When an atomically thin sheet of tantalum diselenide (uniaxially strained in-plane by +1%, normal to a shortest lattice vector) is calculated with DFT (PBEsol), the average nearest-neighbor distance ⟨dNN⟩ is 2.587 angstrom, the vertical height h between the lowest and highest atoms is 3.332 angstrom, the distance from selenium to the closest atom in its first coordination shell is 2.587 angstrom, the longest Se bond length in the first coordination shell is 2.596 angstrom and the lateral strain ε_lat (in-plane) is -0.349 %.
When Ga2AlAs3 (space group Imm2) (+1% uniaxial strain along [010]) is calculated with B3LYP, the calculated bandgap is 1.95 eV.
We ran DFT-LDA on a sheet of MgMnBr4 and found that its maximum site-projected spin moment is 4.297 Bohr magnetons.
We ran DFT (PBEsol) on Sc5InN6 (space group P2/m) (+0.8% biaxial strain in the (001) plane) and found that its cell length a is 5.552 angstrom, its b-axis length is 3.211 angstrom, its unit-cell edge length c is 7.749 angstrom, its theoretical density is 5.092 g/cm³, its average nearest-neighbor distance ⟨dNN⟩ is 2.232 angstrom and its distance from nitrogen to the closest atom in its first coordination shell is 2.199 angstrom.
When tetragonal CuRbO (space group No. 139) is calculated with PBE+D3(BJ) (remark: doubtful: it includes the strain energy of another functional's geometry), the heat of formation is -0.93 eV/atom.
When cubic Cu₄ScY₃ (space group No. 229) (ε_biax = -3% in the (001) plane) is calculated with DFT (PBEsol), the calculated bandgap is 0.00 eV.
We ran r2SCAN meta-GGA on wurtzite boron phosphide (space group No. 186) (ε_biax = -0.5% in the (0001) plane) and found that its cell volume per atom is 11.5 Å³ per atom. Experiment gives unstrained BP (F-43m) a volume of 11.68 Å³/atom (diffraction).
We ran PET-OMat-S (machine-learned potential) on C40 TaSi2 (space group P6422) and found that its VRH shear modulus G is 128.6 GPa, its E_VRH is 311.7 GPa, its C11 is 337.2 GPa, its C12 is 69.24 GPa, its C13 is 102.8 GPa and its C33 is 411.2 GPa. Experiment gives it a shear modulus of 151 GPa (295 K, resonant ultrasound spectroscopy), a Young's modulus of 337 GPa (293 K), a C11 of 375.3 GPa (resonant ultrasound spectroscopy), a C12 of 78.4 GPa (resonant ultrasound spectroscopy), a C13 of 90.1 GPa (resonant ultrasound spectroscopy) and a C33 of 467.7 GPa (resonant ultrasound spectroscopy).
When orthorhombic Al₃CoTaTi (space group No. 38) (ε_biax = +0.75% in the (010) plane) is calculated with DFT (PBEsol), the D(E) averaged from about 0.2 eV below to about 0.2 eV above EF is 0.455 states/eV per atom, the strain energy is 0.898 meV/atom and the mean in-plane stress (negative in compression) is 1.505 GPa.
We ran RPBE on rhombohedral GaZn₄AuOs₂ (space group No. 166) and found that its calculated bandgap is 0.00 eV.
When Ga7N4P3 (space group R3m) (+2% uniaxial strain along [0001]) is calculated with DFT (PBEsol), the cell length a is 3.442 angstrom, the unit-cell edge length c is 61.27 angstrom, the theoretical density is 5.047 g/cm³, the average nearest-neighbor distance ⟨dNN⟩ is 2.071 angstrom, the distance from phosphorus to the closest atom in its first coordination shell is 2.244 angstrom and the longest P bond length in the first coordination shell is 2.394 angstrom.
We ran DFT (PBEsol) on Li2Sr2CTe (space group Pmn21) (+1.6% uniaxial strain along [100]) and found that its harmonic mean of the directional hole effective masses is 0.397 m0, its strain energy is 1.004 meV/atom and its σ (uniaxial, tension positive) is 0.991 GPa.